First-principles data

Task: estimate the vdW-DF-C09 result for Cd2Hg2SSe2Te (Amm2).
Answer: volume 29.4 Å³/atom

Task: estimate the r²SCAN result for copper(II) selenite (CuSeO3) (No. 11) (remark: doubtful: it includes the strain energy of another functional's geometry).
Answer: formation energy -0.47 eV/atom
Experimentally, CuSeO3 (orthorhombic, Pbca) has a formation enthalpy of -431.5 kJ/mol (298 K).

Task: estimate the LDA result for Li2RbBrCl2 (No. 71) (-0.8% [010] uniaxial strain).
Answer: volume 22.3 Å³/atom

Q: What does LDA give for TlLiO (No. 186)?
A: The hole mass (harmonic mean over directions) is 0.979 m_e.

Task: estimate the MACE-MPA-0 (machine-learned potential) result for Al6MnLa (No. 123).
Answer: lowest optical phonon at the zone centre (negative if imaginary) 97.36 cm⁻¹

Task: estimate the PET-OMAD-S (machine-learned potential) result for Cd2AgCu3Si2Se8 (No. 5).
Answer: lowest optical phonon at the zone centre (negative if imaginary) 32.16 cm⁻¹

Task: estimate the MACE-MPA-0 (machine-learned potential) result for In2Au5Cu (No. 25).
Answer: lowest optical phonon at the zone centre (negative if imaginary) 35.75 cm⁻¹

Task: estimate the r2SCANh result for Al2Zn3S5Se (No. 146).
Answer: calculated smallest direct gap 3.510 eV

Task: estimate the mBEEF result for SnIn7Cu4Ni2 (No. 6) (remark: doubtful: it includes the strain energy of another functional's geometry).
Answer: formation energy -0.05 eV/atom

Q: What does optPBE-vdW give for C4H5N3O2 (No. 1) (P = 4 GPa) (remark: doubtful: it relaxed to a cell whose proportions differ from the given one's by over 8%)?
A: The calculated band gap is 1.63 eV.

Q: What does GGA-PBEsol give for Fe2BeSi (No. 225)?
A: The volume is 9.5 Å³/atom.

Task: estimate the r²SCAN result for rocksalt scandium antimonide.
Answer: density of states within about 0.2 eV of the Fermi level 0.145 states/eV per atom

Task: estimate the HSE result for beta-TaNO (P = 5 GPa) (remark: doubtful).
Answer: hole mass (harmonic mean over directions) 1.208 m_e

Q: What does HSE give for AuIrCa (No. 74)?
A: The volume is 19.4 Å³/atom.

Q: What does GGA-PBEsol give for Al6PtNiRh4 (No. 123)?
A: The formation energy is -0.98 eV/atom.

Q: What does HSE give for ordered Zr0.5Ti0.5O2 (No. 109) (P = 3 GPa)?
A: The calculated smallest direct gap is 4.157 eV.
In experiments on Zr0.5Ti0.5O2 (alloy, Pbcn) at ambient pressure, the band gap is 3.65 eV (diffuse reflectance at room temperature).